DFT results

In2Al3As3Sb2 in Imm2 by DD-r2SCANH+SOC -> computed E_g (direct) 1.009 eV
La2AgGa3 in P3m1 by HSE -> formation energy from the elements -0.66 eV atom⁻¹
Al5P3As2 in Imm2, under an applied pressure of 1 GPa by r²SCAN -> longest As bond length in the first coordination shell 2.442 Å, volumetric change -1.142 %
PoTeCl2 in C2/m by DD-PBE0+SOC -> computed E_g 0.72 eV
alpha-AlF3 in R-3c by GGA-PBEsol -> ω_max(Γ) of the simulation cell 694.2 cm⁻¹
Mg2ZnCdO4 in I-4 by r2SCAN+D3(BJ) -> average high-frequency dielectric constant 3.670, polarization-averaged long-wavelength refractive index 1.916, birefringence (n_e − n_o) 0.009
Ca2PdPtH8 in C2/m by r2SCAN+SOC -> mean atomic volume 10.8 Å³ per atom
BaPtIn3 in I4mm by r²SCAN -> mean atomic volume 27.0 Å³ per atom
SrCo2In2 in I4/mmm by AM05 -> DOS within ~0.2 eV of E_F 0.856 states/eV per atom
NiCu in P-6m2 by GGA-PBEsol -> DOS within ~0.2 eV of E_F 0.898 states/eV per atom, average electron speed at the Fermi level 3.286 10⁵ m/s, polarization-averaged intraband plasma energy 5.469 eV, free-carrier plasma energy in the ab plane 5.855 eV, Drude ħω_p (c-axis component) 4.603 eV, ρ × λ (directional average) 6.720 10⁻¹⁶ Ω m²
LiN3 in I4/mcm by GGA-PBEsol (remark: without LO-TO splitting) -> highest-frequency Γ mode without LO–TO splitting 2125 cm⁻¹ [expt.: LiN3 (C2/m): highest zone-centre phonon 2092 cm⁻¹ (infrared-active asymmetric azide stretch)]
PbAg2SiSTe3 in Cm by MACE-MPA-0 (machine-learned potential) -> softest optical mode frequency at q = 0 (negative if unstable) 13.57 cm⁻¹
RbK2LaBr6 in R3 by N12 -> K_0 11 GPa
pyrite-type ZnSe2 in Pa-3 by DSH -> computed E_g 1.78 eV
BeGaAlSe4 in I-4, biaxially strained by +1.6% in the (001) plane by r²SCAN -> mean atomic volume 22.9 Å³ per atom
TiTeS in Cm by rVV10 -> DOS within ~0.4 eV of E_F 0.696 states/eV per atom, ω_max(Γ) of the simulation cell 351.7 cm⁻¹